Relaxed structures from a DFT study of interstitial Si in YOF (R-3m)

They can include metastable forms and reference structures, such as a clean host or a free molecule. Learned potentials proposed many of the starting structures, and made any amorphous part.

A periodic cell (F22O22SiY22, charge -4), relaxed in r2SCAN with forces of up to 0.23 eV/Å left:
67
Lattice="7.5924 -6.5752 0 -7.5924 -2.1917 6.2998 -1.8981 -7.6711 -6.2998" pbc="T T T"
F -0.106 -8.783 -5.65
F 1.943 -11.881 -5.61
Y 3.852 -13.117 -4.582
Y -1.967 -9.882 -4.596
Y 1.909 -9.793 -4.555
O 1.839 -7.646 -4.052
O 1.995 -14.123 -4.009
O 3.736 -10.944 -4.003
O -1.894 -7.661 -4.002
O 0.029 -10.77 -3.917
O -2.031 -9.854 -2.374
O 5.521 -9.892 -2.372
O -5.766 -9.802 -2.308
O 1.877 -9.798 -2.266
O -3.75 -6.538 -2.277
O 0.034 -13.02 -2.225
O -0.01 -6.593 -2.236
Y -3.903 -10.941 -1.783
Y -5.737 -7.646 -1.752
Y -0.139 -4.25 -1.79
Y -0.078 -10.903 -1.727
Y 3.728 -10.935 -1.702
Y -1.916 -7.676 -1.71
Y 1.884 -7.654 -1.71
F -3.925 -8.883 -0.756
F 1.899 -12.063 -0.733
F -5.786 -11.967 -0.676
F -1.984 -12.006 -0.745
F -7.599 -8.745 -0.677
F 3.98 -8.714 -0.693
F -0.225 -2.118 -0.665
F -0.448 -8.979 -0.566
F -1.861 -5.108 -0.565
F 2.394 -5.902 -0.389
F 1.843 -8.665 0.301
F -2.686 -7.241 0.358
F 0.644 -3.999 0.372
F -1.963 -14.235 0.619
F 0.014 -11.188 0.58
F -3.872 -10.99 0.644
F -5.733 -7.654 0.649
F -3.969 -4.375 0.623
F 5.694 -7.586 0.763
Si -0.072 -6.709 1.53
Y -1.896 -12.057 1.722
Y -7.642 -8.82 1.69
Y -3.85 -8.713 1.677
Y 3.638 -8.642 1.733
Y -2.27 -5.388 1.787
Y 2.05 -5.246 1.774
Y 0.103 -9.267 1.867
Y -5.869 -5.55 1.88
O -2.046 -9.849 2.101
O -2.031 -3.23 2.211
O -7.704 -6.761 2.262
O 1.326 -7.304 2.443
O -3.993 -6.584 2.414
O -5.464 -3.495 2.432
O -3.828 -8.823 3.901
O -2.057 -5.437 4.046
O -0.041 -8.754 4.135
O -5.708 -5.677 4.21
Y 0.001 -6.564 4.304
Y -1.891 -9.895 4.416
Y -3.811 -6.665 4.622
Y -5.821 -3.386 4.573
F -1.983 -7.695 5.608

A periodic cell (F22O22SiY22, charge +3, atomic moments summing to 0.9 μB), relaxed in r2SCAN with forces of up to 0.28 eV/Å left:
67
Lattice="7.5924 -6.5752 0 -7.5924 -2.1917 6.2998 -1.8981 -7.6711 -6.2998" pbc="T T T"
F -0.016 -8.799 -5.657
Y 1.929 -9.922 -4.722
Y 3.815 -13.13 -4.556
Y -1.892 -9.867 -4.601
O 0.08 -10.911 -3.958
O 3.763 -10.934 -3.995
O -1.817 -7.617 -4
Si 2.036 -7.725 -2.644
O -1.933 -9.913 -2.373
O 5.713 -9.801 -2.39
O 2.013 -9.345 -2.368
O -5.669 -9.82 -2.25
O 0.623 -6.939 -2.319
O 3.413 -6.889 -2.312
O -3.814 -6.551 -2.287
O -0.013 -13.133 -2.241
Y 0.053 -4.148 -1.858
Y 3.833 -10.882 -1.759
Y -2.045 -7.787 -1.843
Y -3.808 -10.973 -1.736
Y -0.048 -10.913 -1.7
Y 5.632 -7.703 -1.691
Y -5.693 -7.634 -1.732
F -1.555 -5.621 -1.217
F 1.885 -11.783 -0.847
F -5.706 -12.098 -0.706
F -1.846 -12.013 -0.712
F -3.753 -8.789 -0.702
F -7.578 -8.74 -0.672
F -0.023 -2.22 -0.69
F 4.079 -8.965 -0.513
F -0.251 -8.891 -0.511
F 1.863 -5.199 -0.549
Y 0.205 -6.689 -0.137
F -1.974 -14.254 0.612
F -3.74 -10.998 0.629
F -5.623 -7.542 0.584
F -1.945 -7.396 0.56
F -3.669 -4.722 0.578
F -0.165 -4.489 0.65
F 1.974 -7.674 0.715
F 5.796 -7.594 0.74
F 3.864 -4.389 0.704
F 0.026 -11.046 0.786
Y -7.619 -8.746 1.58
Y -3.69 -8.714 1.572
Y -1.918 -12.055 1.684
Y 3.836 -8.711 1.731
Y -5.63 -5.497 1.685
Y 0.075 -8.951 1.878
Y -1.985 -5.442 1.921
Y 2.036 -5.411 1.871
O -5.622 -9.839 1.987
O 0.017 -6.616 2.218
O 2.015 -9.898 2.266
O -1.937 -9.786 2.299
O -7.591 -6.667 2.274
O 3.84 -6.553 2.317
O -1.922 -3.283 2.294
O -3.784 -6.697 2.41
O -5.638 -5.418 3.929
O 0.03 -8.808 4.073
O -1.914 -5.497 4.08
Y -3.864 -6.617 4.604
Y -0.007 -6.599 4.554
Y -5.622 -3.259 4.566
F -2.057 -7.764 5.475

A periodic cell (F44O44SiY44, charge +3, atomic moments summing to 0.9 μB), relaxed in r2SCAN:
133
Lattice="-1.8981 -1.0959 12.5995 -11.3886 2.1917 -6.2998 3.7962 -10.9587 -6.2998" pbc="T T T"
O -7.665 -8.745 -10.263
O -5.675 -7.687 -8.64
O -8 -4.682 -8.64
Y -3.791 -8.778 -8.032
Y -7.554 -8.69 -7.991
Y -5.732 -5.538 -8.004
F -1.911 -9.88 -6.999
F -3.847 -6.589 -6.988
F -7.362 -6.687 -6.861
F -9.527 -2.999 -6.835
F -7.631 -8.824 -5.592
F -0.039 -8.788 -5.64
F -3.736 -8.747 -5.579
F -9.45 -5.497 -5.574
F -1.907 -5.494 -5.635
F -5.632 -5.415 -5.573
F -7.527 -2.173 -5.56
F -9.507 1.129 -5.567
Y 1.911 -9.946 -4.725
Y -0.039 -6.548 -4.703
Y -5.693 -9.859 -4.571
Y -1.909 -9.887 -4.605
Y -7.573 -6.58 -4.576
Y -3.829 -6.563 -4.578
Y -5.666 -3.282 -4.553
Y -7.583 0.018 -4.555
Y -9.326 -3.224 -4.426
O 1.95 -7.695 -4.309
O -5.705 -7.678 -4.026
O -1.844 -7.625 -3.98
O -7.539 -4.387 -3.965
O -3.752 -4.376 -4.002
O -9.523 -1.082 -4.002
O -5.686 -1.085 -3.986
Si 2.021 -7.73 -2.651
O -1.958 -9.942 -2.367
O -5.677 -9.859 -2.294
O 1.965 -9.34 -2.333
O 0.624 -6.911 -2.333
O -7.58 -6.567 -2.265
O -3.866 -6.591 -2.307
O -5.65 -3.289 -2.296
O -1.898 -3.212 -2.303
O -7.604 0 -2.292
O -3.8 0.031 -2.3
O -9.457 -3.279 -2.23
O -11.369 0.054 -2.243
Y -2.117 -7.829 -1.817
Y -3.779 -4.373 -1.757
Y 0.042 -4.117 -1.827
Y -1.929 -1.063 -1.766
Y -9.451 -7.686 -1.723
Y -5.731 -7.67 -1.735
Y -7.526 -4.385 -1.714
Y -9.487 -1.062 -1.697
Y -5.688 -1.093 -1.735
F -1.592 -5.65 -1.27
F -7.572 -8.788 -0.702
F -3.805 -8.794 -0.659
F -9.475 -5.479 -0.706
F -7.538 -2.176 -0.663
F -3.804 -2.188 -0.671
F 0.059 -2.177 -0.666
F -9.472 1.141 -0.657
F -0.282 -8.859 -0.556
F -5.659 -5.456 -0.65
Y 0.177 -6.666 -0.143
F -9.42 -7.709 0.645
F -1.95 -7.373 0.591
F -0.264 -4.469 0.595
F -3.624 -4.443 0.618
F 0.025 -10.996 0.722
F -5.727 -7.658 0.711
F -7.571 -4.38 0.667
F -9.487 -1.136 0.688
F -5.643 -1.07 0.736
F -1.883 -1.12 0.653
Y -9.406 -5.445 1.564
Y -7.589 -8.773 1.735
Y -11.348 -2.175 1.687
Y -7.573 -2.194 1.735
Y -3.832 -8.753 1.758
Y -5.709 -5.49 1.757
Y -3.791 -2.174 1.751
Y -0.001 -2.159 1.788
Y 0.032 -8.92 1.86
Y -2.003 -5.401 1.937
O 0.017 -6.566 2.218
O -5.681 -9.853 2.296
O 1.933 -9.889 2.331
O -1.929 -9.833 2.271
O -7.638 -6.526 2.329
O -9.463 -3.37 2.321
O -5.659 -3.31 2.269
O -11.375 0 2.283
O -7.607 -0.031 2.265
O -3.707 0.026 2.342
O -3.839 -6.56 2.351
O -1.906 -3.228 2.374
O -11.334 -2.133 3.926
O -3.807 -8.757 4.031
O -5.732 -5.485 4.043
O -7.613 -2.222 4.013
O -3.837 -2.156 4.035
O 0.008 -8.771 4.054
O -1.907 -5.459 4.084
Y -1.932 -9.858 4.566
Y -3.853 -6.574 4.607
Y 0.018 -6.562 4.56
Y -9.536 -3.281 4.571
Y -5.706 -3.3 4.56
Y -1.9 -3.213 4.617
Y -7.636 -0.057 4.556
Y -11.362 0.04 4.554
Y -3.86 0.023 4.584
F -7.784 -4.481 5.479
F -1.92 -0.906 5.466
F 0.001 -10.956 5.602
F -1.895 -7.671 5.615
F -3.806 -4.36 5.63
F -0.004 -4.357 5.599
F -9.53 -1.135 5.609
F -5.697 -1.061 5.618
F 0.009 -6.54 6.94
F -5.778 -3.312 6.926
F -1.887 -3.235 6.976
F -7.624 -0.01 6.978
Y -3.82 -4.357 8.007
Y -5.724 -1.092 8.02
Y -1.885 -1.11 8.051
O -1.907 -5.513 8.58
O -3.831 -2.192 8.56
O -1.904 -1.111 10.304

A periodic cell (F44O44SiY44, charge -4), relaxed in r2SCAN:
133
Lattice="-1.8981 -1.0959 12.5995 -11.3886 2.1917 -6.2998 3.7962 -10.9587 -6.2998" pbc="T T T"
O -7.607 -8.773 -10.305
O -5.707 -7.687 -8.561
O -7.61 -4.407 -8.633
Y -7.61 -8.811 -8.001
Y -3.816 -8.796 -7.993
Y -5.749 -5.472 -8.006
F -1.741 -9.864 -7.07
F -9.471 -3.318 -6.95
F -7.561 -6.25 -6.86
F -3.4 -6.877 -6.828
F -3.796 -9.762 -5.981
F -8.356 -8.38 -5.921
F -4.931 -5.052 -5.937
F 0.06 -8.768 -5.639
F -1.802 -5.334 -5.614
F -9.498 1.072 -5.605
F -7.632 -2.185 -5.549
Si -5.7 -7.824 -4.758
Y -1.989 -9.819 -4.55
Y 0.058 -6.55 -4.556
Y -9.506 -3.265 -4.568
Y -5.66 -3.315 -4.575
Y -7.605 -0.023 -4.554
Y 1.86 -9.874 -4.536
Y -7.884 -6.519 -4.482
Y -3.579 -6.351 -4.52
O -7.605 -4.348 -4.05
O 1.886 -7.69 -3.992
O -1.757 -7.628 -4.049
O -9.52 -1.092 -4.001
O -5.691 -1.103 -4.011
O -3.7 -4.201 -3.89
O -4.326 -8.421 -3.825
O -11.467 -0.035 -2.363
O 1.897 -9.859 -2.273
O -1.885 -9.841 -2.263
O 0.02 -6.58 -2.255
O -9.5 -3.313 -2.298
O -5.706 -3.272 -2.281
O -7.623 -0.024 -2.294
O -3.775 -0.024 -2.328
O -7.705 -6.544 -2.232
O -3.67 -6.434 -2.217
O -1.842 -3.241 -2.244
O -5.704 -9.894 -2.112
Y -5.633 -7.687 -1.963
Y -1.91 -7.69 -1.759
Y -9.514 -7.697 -1.676
Y 1.905 -7.661 -1.717
Y -7.574 -4.391 -1.735
Y -0.017 -4.403 -1.703
Y -3.786 -4.329 -1.69
Y -9.532 -1.114 -1.748
Y -5.706 -1.092 -1.725
Y -1.872 -1.08 -1.734
F -0.016 -8.778 -0.667
F -3.768 -8.742 -0.688
F -9.554 -5.484 -0.658
F -5.696 -5.493 -0.696
F -7.574 -2.223 -0.718
F -3.775 -2.174 -0.685
F -9.826 0.889 -0.659
F -7.651 -8.761 -0.649
F -1.859 -5.439 -0.608
F -0.024 -2.172 -0.632
F -9.46 -1.317 0.577
F -5.666 -1.145 0.63
F -0.015 -10.952 0.665
F -9.543 -7.705 0.712
F -5.705 -7.702 0.693
F -1.909 -7.664 0.688
F 1.747 -7.644 0.714
F -7.599 -4.445 0.654
F -3.825 -4.386 0.688
F 0.011 -4.376 0.715
F -1.931 -1.084 0.711
Y -7.595 -8.801 1.718
Y -3.838 -8.791 1.684
Y -9.494 -5.544 1.732
Y -5.717 -5.541 1.709
Y -1.926 -5.487 1.734
Y -3.87 -2.192 1.736
Y -0.034 -2.188 1.72
Y -0.08 -8.757 1.755
Y -7.648 -2.271 1.814
Y -11.322 -2.185 1.812
Y -9.369 0.582 1.879
O -11.52 -0.001 2.191
O -5.723 -9.892 2.292
O -1.919 -9.887 2.261
O -7.599 -6.624 2.282
O -3.807 -6.593 2.273
O -0.039 -6.557 2.311
O -9.514 -3.452 2.257
O -5.708 -3.379 2.286
O -1.949 -3.305 2.258
O -3.827 0.005 2.291
O 1.71 -9.842 2.426
O -7.334 -0.21 2.407
O -3.791 -8.807 3.914
O -5.705 -5.581 4.018
O -1.934 -5.509 4.004
O -3.859 -2.214 3.964
O -0.074 -8.732 4.053
O -11.488 -2.251 4.087
O -7.509 -2.315 4.08
Y -1.912 -9.878 4.547
Y -1.945 -3.311 4.542
Y -9.502 -3.211 4.507
Y -11.336 -0.048 4.511
Y -3.801 -6.634 4.554
Y -0.02 -6.571 4.578
Y -5.697 -3.367 4.571
Y -7.645 -0.097 4.565
Y -3.835 -0.006 4.555
F -2.016 -1.243 5.517
F -0.011 -10.984 5.615
F -1.965 -7.687 5.621
F -3.815 -4.389 5.575
F -0.038 -4.384 5.567
F -7.738 -4.312 5.585
F -5.683 -1.109 5.628
F -9.491 -1.168 5.712
F -1.924 -3.337 6.949
F -0.036 -6.578 6.957
F -5.699 -3.291 6.958
F -7.605 -0.013 7
Y -5.697 -1.115 8.019
Y -1.909 -1.043 8.038
Y -3.722 -4.328 8.068
O -1.884 -5.484 8.635
O -3.794 -2.169 8.577
O -1.901 -1.11 10.321

A periodic cell (F22O22SiY22, charge -4), relaxed in HSE06 with forces of up to 0.12 eV/Å left:
67
Lattice="7.5924 -6.5752 0 -7.5924 -2.1917 6.2998 -1.8981 -7.6711 -6.2998" pbc="T T T"
F 1.94 -11.876 -5.606
F -0.105 -8.777 -5.638
Y 3.848 -13.116 -4.566
Y -1.969 -9.88 -4.584
Y 1.912 -9.792 -4.545
O 1.988 -14.12 -4.006
O 3.733 -10.948 -3.997
O -1.892 -7.657 -3.993
O 1.847 -7.647 -4.045
O 0.032 -10.775 -3.915
O -2.032 -9.855 -2.38
O 5.511 -9.891 -2.374
O -5.766 -9.797 -2.318
O 1.878 -9.793 -2.269
O -3.75 -6.543 -2.276
O 0.029 -13.014 -2.248
O -0.004 -6.6 -2.227
Y -3.905 -10.942 -1.794
Y -5.743 -7.647 -1.762
Y -0.142 -4.231 -1.791
Y -0.078 -10.904 -1.736
Y 3.728 -10.937 -1.709
Y -1.915 -7.676 -1.713
Y 1.898 -7.649 -1.716
F 1.899 -12.067 -0.75
F -1.982 -12.006 -0.751
F -3.93 -8.89 -0.764
F -5.787 -11.96 -0.681
F -7.602 -8.736 -0.675
F 3.987 -8.709 -0.699
F -0.232 -2.108 -0.655
F -0.45 -8.98 -0.588
F -1.86 -5.109 -0.581
F 2.399 -5.906 -0.394
F 1.844 -8.662 0.298
F -2.684 -7.246 0.358
F 0.635 -3.996 0.383
F -1.969 -14.237 0.63
F 0.02 -11.185 0.58
F -3.968 -4.383 0.621
F -3.873 -10.993 0.652
F -5.732 -7.656 0.656
F 5.69 -7.585 0.79
Si -0.077 -6.701 1.533
Y -1.887 -12.052 1.737
Y -7.636 -8.821 1.711
Y -3.84 -8.71 1.686
Y 3.631 -8.649 1.742
Y -2.279 -5.391 1.782
Y 2.053 -5.241 1.769
Y 0.107 -9.262 1.862
Y -5.876 -5.55 1.9
O -2.035 -9.85 2.103
O -2.029 -3.242 2.215
O -7.704 -6.768 2.273
O 1.319 -7.3 2.432
O -3.992 -6.583 2.416
O -5.47 -3.497 2.435
O -3.821 -8.822 3.896
O -2.055 -5.437 4.033
O -0.043 -8.752 4.12
O -5.706 -5.688 4.213
Y 0.006 -6.572 4.301
Y -1.882 -9.901 4.403
Y -3.806 -6.669 4.613
Y -5.834 -3.398 4.568
F -1.986 -7.697 5.612

A periodic cell (F22O22SiY22, charge +3, net moment 1 μB), relaxed in HSE06 with forces of up to 0.23 eV/Å left:
67
Lattice="7.5924 -6.5752 0 -7.5924 -2.1917 6.2998 -1.8981 -7.6711 -6.2998" pbc="T T T"
F -0.011 -8.795 -5.649
Y 1.933 -9.924 -4.725
Y 3.811 -13.133 -4.551
Y -1.898 -9.873 -4.596
O 0.086 -10.913 -3.96
O 3.762 -10.933 -3.98
O -1.812 -7.612 -4
Si 2.031 -7.727 -2.661
O -1.929 -9.911 -2.385
O 5.723 -9.798 -2.4
O 1.989 -9.341 -2.38
O -0.006 -13.131 -2.251
O -5.67 -9.822 -2.261
O 0.621 -6.939 -2.331
O 3.402 -6.897 -2.318
O -3.812 -6.556 -2.297
Y -2.056 -7.798 -1.855
Y 0.057 -4.13 -1.868
Y 3.858 -10.893 -1.758
Y -3.806 -10.967 -1.745
Y -0.05 -10.91 -1.714
Y 5.637 -7.713 -1.7
Y -5.688 -7.64 -1.744
F -1.558 -5.614 -1.222
F 1.891 -11.782 -0.86
F -5.707 -12.096 -0.712
F -1.846 -12.013 -0.717
F -3.749 -8.792 -0.709
F -7.583 -8.739 -0.681
F -0.009 -2.218 -0.694
F 1.857 -5.193 -0.558
F 4.078 -8.971 -0.522
F -0.263 -8.888 -0.517
Y 0.205 -6.688 -0.137
F -1.977 -14.251 0.618
F -3.741 -11 0.632
F -5.624 -7.545 0.587
F -1.947 -7.39 0.563
F -3.67 -4.715 0.595
F 1.956 -7.681 0.73
F 5.795 -7.597 0.742
F -0.166 -4.486 0.66
F 3.867 -4.39 0.708
F 0.027 -11.043 0.794
Y -7.612 -8.749 1.575
Y -3.693 -8.715 1.565
Y -1.918 -12.05 1.687
Y 3.833 -8.714 1.737
Y -5.631 -5.492 1.693
Y 0.072 -8.948 1.888
Y -1.988 -5.445 1.928
Y 2.036 -5.412 1.879
O -5.617 -9.845 1.982
O 0.017 -6.615 2.219
O 2.008 -9.895 2.275
O -1.942 -9.777 2.303
O -7.589 -6.672 2.279
O 3.836 -6.552 2.318
O -1.926 -3.289 2.302
O -3.784 -6.704 2.417
O -5.641 -5.417 3.921
O 0.028 -8.809 4.062
O -1.91 -5.497 4.072
Y 0.001 -6.595 4.545
Y -3.867 -6.607 4.601
Y -5.62 -3.26 4.558
F -2.059 -7.768 5.464

A periodic cell (F22O22SiY22, charge -4), relaxed in DD-RSH-CAM with forces of up to 0.16 eV/Å left:
67
Lattice="7.5924 -6.5752 0 -7.5924 -2.1917 6.2998 -1.8981 -7.6711 -6.2998" pbc="T T T"
F 1.935 -11.873 -5.606
F -0.109 -8.773 -5.642
Y 3.852 -13.12 -4.564
Y -1.968 -9.873 -4.583
Y 1.916 -9.794 -4.547
O 1.985 -14.117 -4.005
O 3.731 -10.953 -3.993
O -1.887 -7.66 -3.989
O 1.849 -7.649 -4.047
O 0.037 -10.775 -3.913
O -2.033 -9.862 -2.382
O 5.511 -9.891 -2.377
O 0.025 -13.021 -2.254
O -5.765 -9.79 -2.324
O 1.883 -9.791 -2.27
O -3.744 -6.549 -2.28
O 0 -6.614 -2.238
Y -3.908 -10.944 -1.792
Y -5.739 -7.644 -1.76
Y -0.145 -4.234 -1.782
Y -0.074 -10.912 -1.738
Y 3.727 -10.942 -1.709
Y -1.908 -7.682 -1.71
Y 1.902 -7.653 -1.716
F 1.897 -12.069 -0.768
F -1.976 -12.004 -0.751
F -3.932 -8.896 -0.766
F -5.793 -11.95 -0.68
F -7.602 -8.723 -0.676
F 3.991 -8.703 -0.701
F -0.235 -2.1 -0.654
F -0.439 -8.997 -0.597
F -1.873 -5.105 -0.583
F 2.406 -5.901 -0.396
F 1.855 -8.647 0.306
F -2.7 -7.247 0.352
F 0.64 -3.974 0.381
F -1.972 -14.241 0.643
F 0.027 -11.185 0.584
F -3.969 -4.383 0.614
F -3.877 -10.997 0.651
F -5.734 -7.655 0.656
F 5.698 -7.585 0.807
Si -0.083 -6.696 1.544
Y -1.889 -12.057 1.736
Y -7.634 -8.826 1.713
Y -3.847 -8.711 1.68
Y 3.64 -8.648 1.745
Y -2.299 -5.383 1.783
Y 2.064 -5.234 1.767
Y 0.115 -9.275 1.866
Y -5.878 -5.555 1.907
O -2.039 -9.855 2.101
O -2.032 -3.243 2.217
O -7.703 -6.769 2.278
O 1.299 -7.295 2.421
O -3.996 -6.585 2.417
O -5.464 -3.496 2.435
O -3.818 -8.819 3.89
O -2.065 -5.435 4.036
O -0.041 -8.747 4.119
O -5.707 -5.69 4.213
Y 0.01 -6.57 4.307
Y -1.881 -9.902 4.397
Y -3.803 -6.67 4.616
Y -5.833 -3.401 4.567
F -1.992 -7.697 5.616

A periodic cell (F22O22SiY22, charge +3, net moment 1 μB), relaxed in DD-RSH-CAM with forces of up to 0.13 eV/Å left:
67
Lattice="7.5924 -6.5752 0 -7.5924 -2.1917 6.2998 -1.8981 -7.6711 -6.2998" pbc="T T T"
F -0.018 -8.794 -5.651
Y 1.931 -9.922 -4.721
Y -1.904 -9.864 -4.596
Y 3.812 -13.132 -4.541
O 1.938 -14.217 -3.975
O 0.077 -10.918 -3.956
O 3.769 -10.938 -3.983
O -1.815 -7.611 -3.987
Si 2.045 -7.725 -2.687
O -1.938 -9.909 -2.384
O 5.721 -9.799 -2.402
O 2.019 -9.322 -2.415
O 3.409 -6.916 -2.351
O -0.016 -13.137 -2.254
O -5.674 -9.816 -2.255
O 0.662 -6.951 -2.329
O -3.814 -6.558 -2.29
Y 0.052 -4.139 -1.861
Y 3.849 -10.886 -1.762
Y -2.055 -7.794 -1.838
Y -3.809 -10.967 -1.745
Y -0.064 -10.914 -1.713
Y 5.632 -7.714 -1.705
Y -5.694 -7.636 -1.74
F -1.529 -5.633 -1.25
F 1.881 -11.752 -0.885
F -5.711 -12.097 -0.706
F -1.839 -12.008 -0.715
F -3.743 -8.791 -0.701
F -7.585 -8.737 -0.668
F -0.023 -2.229 -0.693
F 1.862 -5.188 -0.552
F 4.112 -8.988 -0.505
F -0.262 -8.896 -0.507
Y 0.214 -6.695 -0.145
F -1.984 -14.256 0.611
F -3.738 -11.007 0.628
F -5.622 -7.526 0.576
F -1.945 -7.377 0.554
F -3.679 -4.734 0.591
F -0.179 -4.503 0.652
F 3.869 -4.382 0.717
F 0.031 -11.045 0.812
F 1.955 -7.679 0.773
F 5.797 -7.586 0.752
Y -7.619 -8.75 1.58
Y -3.69 -8.712 1.568
Y -1.917 -12.049 1.685
Y 3.835 -8.708 1.741
Y -5.631 -5.494 1.7
Y 0.079 -8.947 1.883
Y -1.987 -5.445 1.923
Y 2.026 -5.415 1.871
O -5.619 -9.835 1.972
O 0.006 -6.619 2.22
O 2.015 -9.898 2.283
O -1.933 -9.776 2.298
O -7.591 -6.674 2.283
O -1.93 -3.286 2.304
O -3.784 -6.7 2.422
O -5.647 -5.416 3.927
O 0.032 -8.808 4.061
O -1.909 -5.492 4.074
Y -0.004 -6.597 4.544
Y -3.87 -6.599 4.604
Y -5.624 -3.258 4.562
F -2.085 -7.781 5.441

A periodic cell (F22O22SiY22, charge +3, atomic moments summing to 0.9 μB), relaxed in r2SCAN:
67
Lattice="7.5924 -6.5752 0 -7.5924 -2.1917 6.2998 -1.8981 -7.6711 -6.2998" pbc="T T T"
F 0.026 -8.817 -5.608
Y 1.953 -9.873 -4.557
Y 3.786 -13.234 -4.525
Y -1.677 -9.78 -4.458
O 3.818 -11.033 -4.042
O 1.942 -7.692 -4.036
O -1.839 -7.647 -4.001
O 0.083 -10.965 -3.909
O -0.106 -13.223 -2.304
O -1.97 -9.906 -2.285
O 1.945 -9.863 -2.271
O -3.817 -6.674 -2.296
O 0.045 -6.622 -2.325
O 5.686 -9.89 -2.172
Y 0.112 -4.506 -1.858
Y 3.683 -11.105 -1.843
Y 1.917 -7.699 -1.784
Y -0.009 -10.98 -1.678
Y -5.717 -7.701 -1.738
Y -1.884 -7.687 -1.709
Y -3.818 -10.95 -1.606
Y -1.827 -14.301 -1.538
F -5.715 -12.051 -0.662
F 1.817 -12.133 -0.741
F -3.918 -8.834 -0.711
F 0.047 -8.803 -0.742
F 1.915 -5.573 -0.678
F -1.886 -5.541 -0.717
F -1.88 -12.054 -0.625
F -7.507 -8.808 -0.638
F 3.937 -8.544 -0.571
F -0.196 -2.01 -0.606
F 5.657 -5.711 -0.529
Y -1.917 -3.504 0.172
F -1.932 -7.946 0.548
F -4.045 -4.198 0.545
F 0.222 -4.186 0.528
F -1.882 -14.295 0.709
F -3.768 -10.98 0.698
F 0.012 -10.953 0.706
F 3.748 -4.396 0.714
F -5.543 -7.571 0.802
F 1.696 -7.598 0.828
F -1.936 -1.454 1.256
Y -7.539 -8.791 1.728
Y -3.765 -8.753 1.667
Y -0.119 -8.758 1.676
Y -5.684 -5.421 1.707
Y -1.885 -12.103 1.755
Y 3.48 -8.65 1.799
Y 1.811 -5.41 1.769
O -7.565 -6.582 2.249
O -1.917 -9.912 2.282
O 1.758 -9.875 2.347
O 3.684 -6.522 2.307
O -3.347 -6.371 2.323
O -0.482 -6.393 2.313
O -1.886 -4.026 2.354
Si -1.908 -5.648 2.648
O -3.818 -8.674 3.912
O 0.007 -8.675 3.959
O -5.64 -5.53 3.982
O -3.797 -2.256 3.952
O -1.899 -5.614 4.316
Y -1.913 -9.743 4.41
Y -5.719 -3.32 4.577
Y -3.876 -6.633 4.749
